Crystal & Symmetry & Case & Method & Remark & Result & experimental value \\
\hline
Mg$_{3}$N$_{3}$P & P6$_{3}$/mmc & - & r²SCAN & - & bulk modulus K 106 GPa & - \\
C$_{10}$H$_{10}$O$_{4}$Te$_{2}$ & P$\bar{1}$ & at 1 GPa & HSE06+D3 & - & distance from Te to its farthest first-shell neighbor 2.136 Å; change in cell volume -6.985 % & - \\
PtSi$_{2}$ & Pnnm & on the lattice of PtGe2 & HSE06 & - & electronic DOS in a window of about ±0.2 eV centered on the Fermi energy 0.275 states/eV per atom; Hill-averaged shear modulus G$_{H}$ 66.38 GPa; VRH Young's modulus 161.1 GPa; VRH Poisson's ratio 0.213; v$_{L}$ (polycrystal) 4.790 km/s; polycrystalline shear wave velocity 2.892 km/s & - \\
Al$_{6}$Ga$_{2}$Mn & P$\bar{6}$2m & P-62m order with 67% unlike pairs & SOGGA & not the ground state; doubtful & ΔE$_{f}$ -0.01 eV/atom & - \\
AgAu$_{3}$Pb$_{4}$ & R3m & - & LDA & - & theoretical E$_{gap}$ 0.00 eV & - \\
Al$_{3}$Pt$_{5}$ & Cmmm & - & r²SCAN+SOC & - & ΔE$_{f}$ -0.92 eV/atom & Al3Pt5 (Pbam): formation enthalpy -704 kJ/mol (quoted from the de Boer and Pretorius compilations) \\
Cs$_{2}$H$_{6}$MnNa & P$\bar{3}$m1 & spins parallel & AM05 & - & net magnetic moment μ 0.20 μB per atom & - \\
Ga$_{2}$InTe$_{3}$ & C2/m & - & PET-OMAD-S+D3(BJ) (machine-learned potential) & - & Hill-averaged shear modulus G$_{H}$ 16.33 GPa; VRH Young's modulus 41.68 GPa; VRH Poisson's ratio 0.277 & - \\
CdCl$_{6}$Pb$_{2}$ & P$\bar{3}$1m & - & LDA & - & lowest zone-center optical phonon frequency (negative if imaginary) -41.39 cm^-1 & - \\
NbCo4Al3 & I4/mmm & - & SevenNet-l3i5 (machine-learned potential) & - & lowest zone-center optical phonon frequency (negative if imaginary) 137.7 cm^-1 & - \\
CoFeTiV & F$\bar{4}$3m & +1.6% biaxial strain in the (001) plane, other dimensions held & PBEsol+DMFT & - & maximum long-time d-shell magnetic moment in the paramagnetic phase 0.740 μ_B; largest instantaneous d-shell moment m$_{inst}$ 1.980 μ_B; ratio of the quasiparticle effective mass to the band mass 2.045 & - \\
MoNiO$_{4}$ & Cmcm & spins up-down-up-down & HSE06 & - & net magnetic moment μ 0.00 μB per atom & - \\
Fe$_{2}$Ga$_{2}$O$_{5}$ & P$\bar{3}$m1 & spins ferromagnetic & r²SCAN+rVV10 & - & electronic DOS in a window of about ±0.4 eV centered on the Fermi energy 0.230 states/eV per atom; spin polarization around the Fermi energy -85.24 %; largest on-site spin moment 3.663 μ_B & - \\
Bi$_{2}$GeO$_{5}$ & Cmc2$_{1}$ & -1.2% uniaxial strain along [010] & BLYP & - & theoretical smallest valence-to-conduction band gap at the same k-point 2.671 eV & Bi2GeO5 (orthorhombic, Cmc21): optical gap 3.35 eV (powder, nanostructure, from absorption edge near 370 nm, nanosheet microflowers, UV-vis diffuse reflectance) \\
AuNiSn & P$\bar{6}$2m & - & r²SCAN & - & theoretical E$_{gap}$ 0.00 eV & - \\
MoSi3C4 & Pmm2 & Pm order & PBEsol+DMFT & - & theoretical E$_{gap}$ 0.00 eV & - \\
CoGe$_{4}$PdPt$_{2}$ & Pm & - & PET-OMat-S (machine-learned potential) & - & V/N 15.9 Å³ per atom & - \\
Ca$_{2}$CrO$_{6}$V & C2/m & - & PBEsol & - & V/N 10.5 Å³ per atom & - \\
cubic Mg$_{2}$Si & - & +2.4% uniaxial strain along [111] & PBEsol+D3(BJ) & - & V/N 21.0 Å³ per atom & unstrained Mg2Si (Fm-3m): volume 21.34 Å³/atom (diffraction) \\
AsBa$_{2}$BiCa$_{2}$S & I4mm & on the lattice of Ba2Ca2SbBiS & r²SCAN & - & m$_{h}$* (harmonic average over directions) 0.306 m_0 & - \\
In$_{2}$O$_{7}$Si$_{2}$ & Fd$\bar{3}$m & -1% biaxial strain in the (001) plane & MACE-MPA-0+D3(BJ) (machine-learned potential) & - & V/N 9.6 Å³ per atom & unstrained In2O7Si2 (C2/m): volume 11.89 Å³/atom (300 K, diffraction) \\
Ag$_{2}$SeSrTe & P3m1 & -1.5% biaxial strain in the (10-10) plane & PET-OMAD-S (machine-learned potential) & - & E$_{strained}$ − E$_{unstrained}$ 2.702 meV atom⁻¹; ⟨σ$_{∥}$⟩ (tension positive) -1.117 GPa & - \\
TiNb6In & Amm2 & - & MACE-MPA-0 (machine-learned potential) & - & Hill-averaged shear modulus G$_{H}$ 40.40 GPa; VRH Young's modulus 111.6 GPa; VRH Poisson's ratio 0.381; v$_{L}$ (polycrystal) 5.097 km/s; polycrystalline shear wave velocity 2.234 km/s; θ$_{D}$ from the mean sound velocity 284.1 K & - \\
Ga$_{2}$HfHg & P4/mmm & - & PBEsol & - & ΔE$_{f}$ -0.32 eV/atom & - \\